First-principles data

SrInGa [P3m1, No. 156]
functional: DFT-r2SCAN
remark: doubtful: it relaxed to a cell whose proportions differ from the given one's by over 8%
density of states within about 0.2 eV of the Fermi level: 0.463 states/eV per atom
mean Fermi velocity: 5.531 10⁵ m/s

MgMoN2 [P63/mmc, No. 194], +1% uniaxial strain parallel to [0001]
functional: AM05
volume: 9.6 Å³/atom
measured: unstrained MgMoN2 (P63/mmc): volume = 9.68 Å³/atom (298 K, diffraction)